DFT results

In experiments on HfSiO4 (I41/amd), the volume is 10.73 Å³/atom (diffraction). At the PET-MAD-S 1.6 (machine-learned potential) level, HfSiO4 (P-4m2) shows a volume of 10.5 Å³/atom.
According to MACE-MPA-0 (machine-learned potential), ordered Ca₀.₅Sr₀.₅SnO₃ (P4/mmm, no. 123) (under 6 GPa pressure) has a volume of 13.2 Å³/atom.
In experiments on CdTe (F-43m) at ambient pressure, the volume is 34.01 Å³/atom (diffraction). At the MACE-MPA-0 (machine-learned potential) level, CdTe (under 3 GPa pressure) shows a volume of 34.1 Å³/atom.
At the PET-OMat-S (machine-learned potential) level, ZrSSe (Imma, no. 74) shows a volume of 25.2 Å³/atom.
According to DFT (LDA), ordered Cd₀.₇₅Zn₀.₂₅Te (Cm, no. 8) (under biaxial strain of +1.5% in the (001) plane) has a volume of 32.5 Å³/atom.
At the PBE+D3 level, Ga3PAs2 (I-4m2) shows a volume of 22.5 Å³/atom.
At the optB88-vdW level, W2Re2SeTe7 (Pm) shows a volume of 26.3 Å³/atom.
At the MACE-MPA-0 (machine-learned potential) level, ordered Sn₀.₄Ge₀.₆Te (C2/m, no. 12) (under biaxial strain of +1.5% in the (001) plane) shows a volume of 29.7 Å³/atom.
In the lab, GaP (F-43m) shows a volume of 20.24 Å³/atom (diffraction). According to GFN1-xTB (tight binding), GaP has a volume of 22.5 Å³/atom.
In the lab, KCdF3 (Pnma) shows a volume of 16.13 Å³/atom (diffraction). At the DFT-r2SCAN level, cubic KCdF₃ (Pm3̄m, no. 221) shows a volume of 16.9 Å³/atom.
At the DFT-PBE level, Sr2TiNbSe6 (P4/mmm) shows a volume of 26.1 Å³/atom.
At the rev-vdW-DF2 level, WMo3Te8 (Imm2) (+1.2% uniaxial strain along [010]) shows a volume of 25.6 Å³/atom.
At the Stillinger-Weber (force field) level, ordered Cd₀.₈₇₅Zn₀.₁₂₅S (P3m1, no. 156) (under biaxial strain of -0.8% in the (112̄0) plane) shows a volume of 23.8 Å³/atom.
According to PBE+D3, Rb₂Pb₂H₅Br (P4/mmm, no. 123) has a volume of 24.0 Å³/atom.
According to PET-OMAD-S (machine-learned potential), CdHgTe2 (P3m1) (-1.2% uniaxial strain along [1-100]) has a volume of 34.3 Å³/atom.
When PdCu3 (P4/mmm) is measured, the volume is 12.50 Å³/atom (diffraction). According to DFT-PBEsol, PdCu₃ (Pmmm, no. 47) has a volume of 12.2 Å³/atom.